{"compound": "cubic LaScAl4", "space_group": "F-43m, cubic", "system": "m/n superlattice, m = 1, n = 1", "method": "DFT-LDA", "density of states within about 0.4 eV of the Fermi level [states/eV per atom]": 0.609}
{"compound": "MnP-type PdGe", "space_group": "Pnma", "method": "r2SCAN meta-GGA", "formation energy [eV/atom]": -0.42}
{"compound": "monoclinic InBi", "space_group": "P2/m, monoclinic", "system": "m/n superlattice, m = 3, n = 3", "method": "DFT (PBEsol)", "theoretical band gap [eV]": 0.00}
{"compound": "hexagonal CsMnBr3", "space_group": "P63/mmc, hexagonal", "method": "HSE06 hybrid DFT", "remark": "not the ground state", "theoretical band gap [eV]": 3.88}
{"compound": "zinc-blende ZnSe", "space_group": "F-43m, cubic", "method": "DFT (PBEsol)", "mean electron effective mass [m_e]": 0.09, "expt.": "electron mass = 0.16 m_e (298 K, density-of-states)"}
{"compound": "CuNiZn2Ge", "space_group": "P2/c", "system": "2 + 2 superlattice", "method": "optB88-vdW", "theoretical band gap [eV]": 0.00}
{"compound": "trigonal YBiIn2O6", "space_group": "P-3m1, trigonal", "system": "m/n superlattice, m = 1, n = 1", "method": "HSE03", "theoretical band gap [eV]": 2.12}
{"compound": "orthorhombic TaAlSi", "space_group": "Pmn21, orthorhombic", "system": "m/n superlattice, m = 2, n = 2", "method": "TM", "density of states within about 0.4 eV of the Fermi level [states/eV per atom]": 0.336}
{"compound": "trigonal Cs2Al2BiAsH2", "space_group": "P3m1, trigonal", "system": "m/n superlattice, m = 1, n = 1", "method": "DFT (PBEsol)", "volume [Å³/atom]": 26.7}
{"compound": "LaBrClI", "space_group": "P-1", "system": "2 + 2 superlattice", "method": "HSE06 hybrid DFT", "theoretical band gap [eV]": 3.97}
{"compound": "tetragonal ZrNi2Si2", "space_group": "I4/mmm, tetragonal", "method": "DFT (PBEsol)", "density of states within about 0.4 eV of the Fermi level [states/eV per atom]": 0.600}
{"compound": "orthorhombic Gd2B3C2", "space_group": "Cmmm, orthorhombic", "method": "HSE06 hybrid DFT", "net magnetic moment [μB/atom]": 2.06}
{"compound": "Ca2SnPbAsP", "space_group": "P4mm", "system": "1 + 1 superlattice", "method": "r2SCAN meta-GGA", "density of states within about 0.4 eV of the Fermi level [states/eV per atom]": 0.219, "shear modulus (Hill average) [GPa]": 26.45, "Young's modulus (Hill average) [GPa]": 66.56, "elastic constant C11 [GPa]": 79.72, "elastic constant C12 [GPa]": 48.80, "elastic constant C13 [GPa]": 17.58}
{"compound": "HfGa2", "space_group": "P6/mmm", "method": "r2SCAN meta-GGA", "density of states within about 0.4 eV of the Fermi level [states/eV per atom]": 0.190}
{"compound": "hexagonal KScO2", "space_group": "P63/mmc, hexagonal", "method": "HSE06 hybrid DFT", "theoretical band gap [eV]": 5.48}
{"compound": "TaTi", "space_group": "Pmmm", "system": "1 + 1 superlattice", "method": "DFT (PBEsol)", "theoretical band gap [eV]": 0.00}
{"compound": "NiPtO4", "space_group": "P-3m1", "system": "3 + 3 superlattice", "method": "HISS+SOC", "theoretical band gap [eV]": 1.78}
{"compound": "orthorhombic Sr2SiGeO6", "space_group": "Pmma, orthorhombic", "system": "m/n superlattice, m = 2, n = 2", "method": "r2SCAN meta-GGA", "density [g/cm³]": 5.923, "mean distance to the nearest neighbour [Å]": 1.998, "lattice constant a [Å]": 5.273, "lattice constant b [Å]": 3.746, "lattice constant c [Å]": 10.56, "mean distance from Si to its 6 nearest neighbours [Å]": 1.839}
{"compound": "trigonal Mo2C", "space_group": "P-3m1, trigonal", "method": "DFT (PBEsol)", "formation energy [eV/atom]": -0.14, "expt.": "Mo2C (phase not stated): formation enthalpy = -10.9 kcal/mol (298 K)"}
{"compound": "tetragonal SrCaTi2O6", "space_group": "P4/mmm, tetragonal", "system": "m/n superlattice, m = 1, n = 1", "method": "vdW-DF-cx", "theoretical band gap [eV]": 1.84}
{"compound": "rhombohedral NbSeSH", "space_group": "R3m, rhombohedral", "system": "m/n superlattice, m = 1, n = 1", "method": "SevenNet-0+D3(BJ) (machine-learned potential)", "bulk modulus [GPa]": 70}
{"compound": "SnGeS2", "space_group": "P21/c", "system": "2 + 2 superlattice", "method": "r2SCAN+rVV10", "mean electron effective mass [m_e]": 0.34}
{"compound": "Zn2SeS", "space_group": "P4/mmm", "system": "3 + 3 superlattice", "method": "r2SCAN meta-GGA", "density of states within about 0.4 eV of the Fermi level [states/eV per atom]": 0.193}
{"compound": "rhombohedral CdCN2", "space_group": "R-3m, rhombohedral", "method": "HSE06+BSE", "binding energy of the lowest direct exciton [eV]": 0.407, "reflectance at 589 nm [%]": 13.12, "refractive index at 589 nm": 2.136}
{"compound": "tetragonal La2Lu2SiGeO", "space_group": "I4mm, tetragonal", "system": "m/n superlattice, m = 1, n = 1", "method": "DFT-LDA", "remark": "doubtful: it includes the strain energy of another functional's geometry", "formation energy [eV/atom]": -1.50}
{"compound": "HfRh", "space_group": "Pm-3m", "method": "PET-OMat-S (machine-learned potential)", "formation energy [eV/atom]": -0.83, "expt.": "formation enthalpy = -191.6 kJ/mol (experimental value quoted from Topor and Kleppa)"}
{"compound": "cubic La2AlFeO6", "space_group": "Fm-3m, cubic", "system": "m/n superlattice, m = 1, n = 1", "method": "vdW-DF2", "remark": "doubtful: it includes the strain energy of another functional's geometry", "formation energy [eV/atom]": -3.14}
{"compound": "tetragonal MnFeAl4", "space_group": "P4/mmm, tetragonal", "method": "BEEF-vdW", "net magnetic moment [μB/atom]": 0.16}
{"compound": "tetragonal MnCo2Al2Ga2", "space_group": "P4mm, tetragonal", "system": "m/n superlattice, m = 1, n = 1", "method": "DFT (PBEsol)", "net magnetic moment [μB/atom]": 0.21}
{"compound": "monoclinic In2Cu5Ir5", "space_group": "P2/c, monoclinic", "system": "m/n superlattice, m = 2, n = 2", "method": "r2SCAN meta-GGA", "theoretical band gap [eV]": 0.00}
{"compound": "orthorhombic MoPtPd", "space_group": "Imm2, orthorhombic", "method": "DFT (PBEsol)", "theoretical band gap [eV]": 0.00}
{"compound": "Mg2TiGeO6", "space_group": "C2/m", "system": "1 + 1 superlattice", "method": "HSE06 hybrid DFT", "formation energy [eV/atom]": -2.56}